Simulation summary

Experiment gives PdCu (Pm-3m) at ambient pressure a volume of 13.34 Å³/atom (diffraction). DFT (PBEsol) predicts that CsCl-type PdCu (under an applied pressure of 5 GPa) has an average volume per atom of 12.7 Å3/atom.